Computed values

compound, space group, system, theory, V/N [Å³/atom], experimental value
Bi2O2Se, I4/mmm, -3% biaxial strain in the (110) plane, HSE06 hybrid DFT, 18, unstrained Bi2O2Se (I4/mmm): volume 18.49 Å³/atom (diffraction)
HgZnSe2, P3m1, -, DFT (PBEsol), 25, -